## NbWS4 [R3m], Ta substituting for Nb, 1 in 4
PET-OMat-S (machine-learned potential) results
remark: doubtful: it includes the strain energy of another functional's geometry
energy of substitution: -0.13 eV

## Pb₂HfTiO₆ [P4mm, #99], neutral O-site vacancy (next to 2 Hf), 30-site supercell
DFT-LDA results
calculated maximum gap around the Fermi energy: 1.078 eV
calculated ε(lowest unoccupied) − ε(highest occupied): 0.720 eV

## HfNbO₄ [P4̄m2, #115], substitutional Y on the Hf site, substituted fraction x = 1/4
GGA-PBE results
density of states within about 0.4 eV of the Fermi energy: 0.395 states/eV per atom

## TaNi3 [Pmmn], (100) surface, 8.4 Å film
GGA-PBEsol results
work function φ: 4.93 eV

## Li4C2S5O [P1]
GGA-PBE results
remark: doubtful: it includes the strain energy of another functional's geometry
energy of mixing ΔE_mix (reference states: Li₂CO₃ and Li₂CS₃, both in space group C2/c): 12.51 meV/atom

## ordered InP₀.₂As₀.₈ [R3m, #160]
GGA-PBEsol results
remark: doubtful
polycrystalline shear modulus in the Voigt-Reuss-Hill approximation: 25.97 GPa
E_VRH: 67.73 GPa
c11: 96.70 GPa
c12: 42.57 GPa
c13: 33.02 GPa
c33: 107.3 GPa

## (110)-oriented ordered Ge₀.₅Si₀.₅O₂ surface [I4₁md, #109], 6.5 Å slab
r2SCAN+rVV10 results
γ_surf: 1.46 J/m^2

## zinc-blende GaSb [F-43m], Cd substituting for Ga, 1 in 16
GGA-PBE results
a: 6.228 angstrom
mean dopant–neighbour distance over the 4 closest atoms: 2.782 angstrom
lattice volume change on a per-atom basis: 0.798 %

## frankdicksonite (BaF₂), neutral Ba-site vacancy, 24-site supercell
GGA-PBEsol results
remark: doubtful
total magnetic moment per cell: 2 Bohr magnetons

## NaMnP [P4/nmm], (100) surface, 5.6 Å film
GGA-PBE results
density of states within about 0.2 eV of the Fermi energy: 0.534 states/eV per atom
near-EF spin polarization: -50.38 %
maximum local spin moment: 2.588 Bohr magnetons

## fcc Co
TPSS results
net magnetic moment μ: 1.62 Bohr magnetons per atom
expt.: saturation moment per atom 1.7 μB (fcc, approximate value)

## WSeTe [Cm, #8], neutral W-site vacancy (next to 2 Se and 4 Te), 24-atom cell, μi = μi(pure element)
PET-OMAD-S (machine-learned potential) results
remark: doubtful: it includes the strain energy of another functional's geometry
defect formation enthalpy ΔHf: 2.56 eV

## (100)-oriented CsCNS surface [Pnma, #62], 7.9 Å slab
HSE06@PBE results
calculated band gap: 5.04 eV

## Ti3MoSi4 [Pmmm], under -1.5% of biaxial strain in the (010) plane (on the ordered crystal's own axes)
GGA-PBEsol results
a: 3.440 angstrom
unit cell dimension b: 4.390 angstrom
c: 7.399 angstrom

## rock-salt ScAs [Fm3̄m, #225]
LDA (VWN) results
calculated band gap: 0.00 eV
expt.: band gap 0 eV (metallic, no gap)

## (001)-oriented CoB surface [Pnma, #62], 3.9 Å slab
GGA-PBEsol results
average nearest-neighbor distance: 1.857 angstrom
vertical distance between the film's topmost and bottommost nuclei: 2.654 angstrom
minimum interatomic distance: 1.739 angstrom

## (100)-oriented In₃AsSb₂ surface [I4̄m2, #119], 4.5 Å slab
r²SCAN results
average nearest-neighbor distance: 2.703 angstrom
vertical distance between the film's topmost and bottommost nuclei: 3.285 angstrom
minimum interatomic distance: 2.585 angstrom

## (112̄0)-oriented TiNbCN surface [R3m, #160], 9.2 Å slab
GGA-PBE results
remark: doubtful
density of states within about 0.2 eV of the Fermi energy: 0.327 states/eV per atom

## Ba2ZrSnO6 [P4/mmm], neutral O vacancy (next to 2 Sn), 30-atom cell
HSE06@PBE results
calculated maximum gap around the Fermi energy: 1.402 eV
calculated ε(lowest unoccupied) − ε(highest occupied): 1.402 eV
expt.: undoped BaZr0.5Sn0.5O3 (alloy, Pm-3m): band gap 4.2 eV (UV-vis diffuse reflectance at room temperature)

## (112̄0)-oriented MgZn₂O₃ surface [P3m1, #156], 9.7 Å slab
HSE06@PBE results
calculated smallest direct gap: 3.382 eV
expt.: MgZn2O3 (alloy, P63mc): band gap 3.99 eV (film, optical transmission)

## Ta2WS6, sheet
GGA-PBE results
work function φ: 5.87 eV

## ordered GaSe₀.₅S₀.₅ [P3̄m1, #164], neutral Ga antisite on the Se site (site 1 of 2), 48-atom cell, μi = μi(pure element)
PBE+D3(BJ) results
remark: doubtful
defect formation enthalpy ΔHf: 3.13 eV

## InGaAsSb [P3m1], (11-20) surface, 8.7 Å film
PW91 results
conduction band minimum below the vacuum level: 3.83 eV

## rock-salt KCl [Fm-3m], (001) surface, 15.6 Å film
MACE-MPA-0+D3(BJ) (machine-learned potential) results
γ_surf: 0.24 J/m^2
expt.: surface energy 0.11 J/m² ((001) face, extrapolated to 0 K, cleavage or contact angle)

## (010)-oriented GaAl₂As₃ surface [Imm2, #44], 6.1 Å slab
DFT-LDA results
E_vac − E_VBM: 5.38 eV

## Ba2BiNbO6 [I4/m]
GGA-PBEsol results
harmonic mean of the directional hole effective masses: 0.393 m_e

## AgGaSeTe [C2]
GGA-PBEsol results
a: 8.634 angstrom
unit cell dimension b: 11.57 angstrom
c: 6.025 angstrom
ρ: 5.913 g/cm³
average nearest-neighbor distance: 2.536 angstrom
average distance from Ga to its 4 nearest neighbors: 2.531 angstrom

## SnPtS₂Se₂, 2D sheet
DFT-LDA results
remark: doubtful: the average over energy may be far from the value at the Fermi level itself, and can even change the other way
density of states within about 0.4 eV of the Fermi energy: 0.014 states/eV per atom

## Rb₃AuO₂ [R3̄c, #167], substitutional Zn on the Au site, substituted fraction x = 1/4
GGA-PBE results
a: 8.484 angstrom
c: 15.58 angstrom
mean dopant–neighbour distance over the 2 closest atoms: 1.819 angstrom
lattice volume change on a per-atom basis: 2.539 %

## CoMg₄O₅ [Immm, #71]
MACE-MPA-0 (machine-learned potential) results
compression modulus: 148 GPa

## (110)-oriented TiRuNiAl surface [P4mm, #99], 8.6 Å slab
SevenNet-l3i5 (machine-learned potential) results
γ_surf: 1.58 J/m^2

## NaOH [Pbcm, #57], neutral H-site vacancy, 24-site supercell
PBE0@PBE results
calculated ε(lowest unoccupied) − ε(highest occupied): 3.119 eV
total magnetic moment per cell: 1 Bohr magnetons
maximum local spin moment: 0.461 Bohr magnetons